Mn6Bi3SeS2 [C2/m, monoclinic]
functional: HSEsol
net magnetic moment: 2.32 μB/atom

Cu3Sn [Pm-3m, cubic]
functional: PBEsol
density of states within about 0.2 eV of the Fermi level: 0.294 states/eV per atom
mean Fermi velocity: 10.51 10⁵ m/s

NbIrSn [F-43m, cubic], ε_biax = +1.6% in the (001) plane
functional: PBEsol
energy relative to the unstrained cell: 8.008 meV/atom
mean in-plane stress, positive in tension: 4.359 GPa

W2C [I4/mcm, tetragonal]
functional: MS-PBEl
volume: 11.9 Å³/atom

Al2LaCu [F-43m, cubic]
functional: MACE-MPA-0 (machine-learned potential)
remark: without LO-TO splitting
highest zone-center phonon frequency: 253 cm-1

wurtzite BP, ε_biax = +2.25% in the (11-20) plane
functional: LDA
remark: without LO-TO splitting
highest zone-center phonon frequency: 797 cm-1
experimental value: unstrained BP (zinc blende, F-43m): highest zone-centre phonon 794 cm⁻¹ (300 K, Raman scattering)

Mn4Fe2GeSi [P-4m2], at 16 GPa
functional: PBEsol
lowest optical phonon at the zone centre (negative if imaginary): 168.3 cm⁻¹

LaHCl2 [P63/mmc]
functional: r2SCAN+D3(BJ)
remark: without LO-TO splitting
highest zone-center phonon frequency: 1093 cm-1

eta-AuSn4 [Ccce, orthorhombic], uniaxial [001] strain of +1.6%
functional: PBEsol
lowest optical phonon at the zone centre (negative if imaginary): 29.92 cm⁻¹

Rb2CdF2Cl2 [I4/mmm, tetragonal]
functional: PBEsol
static dielectric constant: 7.2

Pb5SnTe6 [P-3m1]
functional: PET-MAD-S 1.6 (machine-learned potential)
volume: 34.7 Å³/atom

HfRuN2 [Pmma, orthorhombic]
functional: PBEsol
remark: doubtful: two programs disagree under PBEsol
formation energy: -0.68 eV/atom

Cu2HgGeS2Te2 [C2, monoclinic], ε_biax = +1% in the (010) plane
functional: HISS
volume: 24.1 Å³/atom

Pb3CGe2 [I-4m2, tetragonal]
functional: HSE06
formation energy: 0.83 eV/atom

TiFe4Pd [F-43m, cubic]
functional: MS1
remark: doubtful
volume: 12.7 Å³/atom

Ge3S2Se [Immm, orthorhombic]
functional: r2SCAN
density: 4.877 g/cm³
mean distance to the nearest neighbour: 2.707 Å
lattice constant a: 3.867 Å
lattice constant b: 5.479 Å
lattice constant c: 11.60 Å
mean distance from the Ge site to its 6 nearest neighbours: 2.737 Å

SrHgSn [P63mc, hexagonal], uniaxial [0001] strain of -1%
functional: PBEsol
lowest optical phonon at the zone centre (negative if imaginary): 54.33 cm⁻¹

La2RuLi3 [R-3m, rhombohedral], in the unit cell of La2RuZn3
functional: SCAN+rVV10
density of states within about 0.2 eV of the Fermi level: 0.715 states/eV per atom

HgZn4SSe4 [I-4m2]
functional: PET-OMAD-S+D3(BJ) (machine-learned potential)
formation energy: -0.55 eV/atom

NiP2 [P21/c]
functional: r2SCAN
remark: without LO-TO splitting
highest zone-center phonon frequency: 502 cm-1

CsCdP [P-6m2]
functional: WC
remark: doubtful: the gap is so narrow that the bands may be inverted
mean electron effective mass: 0.05 m_e

ordered LaGe0.5Si0.5 [Pmc21, orthorhombic]
functional: HSE06
volume: 26.2 Å³/atom

SrPtP [P-6m2, hexagonal]
functional: r2SCAN+SOC
volume: 21.9 Å³/atom

W4C2SiGe [P-6m2], on the lattice of Ta4C2SiGe
functional: TM
density of states within about 0.2 eV of the Fermi level: 0.534 states/eV per atom

Ca4TeSeF4 [Cmmm, orthorhombic], ε_biax = +3% in the (001) plane
functional: HSE06+BSE
binding energy of the lowest direct exciton: 0.629 eV

beta-Ta2N
functional: LAK
density of states within about 0.2 eV of the Fermi level: 0.303 states/eV per atom

Rh3Pt3Au2Zn4 [I4/mmm, tetragonal], uniaxial [001] strain of -0.8%
functional: PBEsol
density of states within about 0.4 eV of the Fermi level: 0.719 states/eV per atom
energy relative to the unstrained cell: 0.168 meV/atom
uniaxial stress, positive in tension: -0.386 GPa

Ta3Rh5 [Cmmm]
functional: r2SCAN
theoretical band gap: 0.00 eV

Cs2HfCl4Br2 [I4/mmm, tetragonal]
functional: PBEsol
remark: doubtful
hole mass (harmonic mean over directions): 1.423 m_e

Ta3Mo3Al2C4 [P-3m1, trigonal]
functional: HSE06
density of states within about 0.4 eV of the Fermi level: 0.350 states/eV per atom

BaFeAsO6 [P312, trigonal]
functional: r2SCAN+rVV10
remark: not the ground state
formation energy: -1.90 eV/atom

ScIn2AlN4 [Amm2], at 5 GPa
functional: r2SCANh
theoretical smallest direct gap: 2.457 eV